Calculated properties

crystal, space group, case, functional, remark, result, expt.
WCu2S4, -, "As(S) defect in a sheet, x_As = 6.25%", r2SCAN, -, distance between the outermost atomic planes 2.680 angstrom; average distance from the dopant site to its 3 nearest neighbors 2.395 angstrom; per-atom area change ΔA/A0 0.365 %, -
Ge2Sb2Se5, P-3m1, "two-dimensional crystal, number of layers: 1", rev-vdW-DF2, -, IP 5.5 eV, -
Zn2Cs2B2As3PO16, P1, -, LDA, -, average nearest-neighbor distance around As (CN = 4) 1.702 angstrom, -
chalcopyrite Ga0.5Al0.5P, -, -, PET-OMat-S (machine-learned potential), -, average volume per atom 21 Å³ per atom, -
AlN, F-43m, -, HSE06, -, calculated Eg^dir 5.548 eV, "AlN (F-43m): smallest direct gap = 5.93 eV (film, spectroscopic ellipsometry)"
GeSb2Se2Te2, -, "V(Se) (q = 0) defect (next to 3 Sb) in a sheet, cell size N_atoms = 28", LAK, doubtful, EA 5.6 eV, -
ordered Sn0.5Ge0.25Si0.25, R3m, -, PBEsol, -, average volume per atom 28 Å³ per atom, -
Sn4SeS3, Pm-3m, -, PET-OMat-S (machine-learned potential), -, ΔEf -0.4 eV atom⁻¹, -
(0001)-oriented Ru3Mo surface, P63/mmc, film 8.6 angstroms in thickness, LDA, -, surface energy 2.9 J/m², -
Hf3ZrS8, C2/m, "neutral S vacancy (site 3 of 4), 24-atom cell", PBE+D3(BJ), -, average outward displacement of the defect's nearest neighbors 0.059 angstrom; largest host-atom relaxation distance 0.064 angstrom, -
SiO2, I-4m2, "V(O) (q = 0) defect (site 3 of 3), 30-atom simulation cell, O-rich chemical potentials", SevenNet-0+D3(BJ) (machine-learned potential), -, formation enthalpy 5.9 eV, -
BiSbTe3, R3m, -, HSEsol, -, calculated bandgap energy 0.5 eV, -
Hf2N2O, C2/c, -, PBEsol, -, ΔEf -2.3 eV atom⁻¹, -
(010)-oriented Al2GaPAs2 surface, Imm2, film 18.0 angstroms in thickness, PBE+D3(BJ), -, EA 4.3 eV, -
(001)-oriented ZnMg2 surface, C2/c, film 5.0 angstroms in thickness, PBE, -, work function 3.8 eV, -
Hf2Nb3CN4, Immm, -, PBE, -, D(E) averaged from about 0.4 eV below to about 0.4 eV above EF 0.393 states/eV per atom, -
SnZnO3, C2/m, -, WC, doubtful: it includes the strain energy of another functional's geometry, ΔEf -1.5 eV atom⁻¹, -
Ca2SrF6, I4/mmm, -, PET-MAD-S 1.6 (machine-learned potential), without LO-TO splitting, top zone-centre optical mode 405 cm^-1, -
H2FeSO5, C2/c, "F(O) defect (4-fold site), 1 of 20 replaced", r2SCAN, -, calculated energy separation between the highest filled and lowest empty states 0.000 eV, -
SnSi3O8, Pmmm, "Al substituting for Si (site 1 of 3), 1 in 9", PBEsol, -, unit cell dimension a 2.829 angstrom; b-axis lattice constant 6.184 angstrom; unit-cell edge length c 6.210 angstrom; average distance from the dopant site to its 6 nearest neighbors 1.890 angstrom; volume change per atom 1.154 %, -
Pb3CdS4, R-3m, -, PET-OMat-S (machine-learned potential), -, bulk modulus B0 56 GPa, -
(110)-oriented ZnPtTi2 surface, P4mm, film 4.6 angstroms in thickness, LDA, doubtful: it includes the strain energy of another functional's geometry, surface energy 1.8 J/m², -
Pd4Pt2GeSi2, Amm2, -, r2SCAN, -, D(E) averaged from about 0.4 eV below to about 0.4 eV above EF 0.205 states/eV per atom, -
Ca12N4As3P, Pm, -, PET-MAD-S 1.6 (machine-learned potential), -, average volume per atom 21 Å³ per atom, -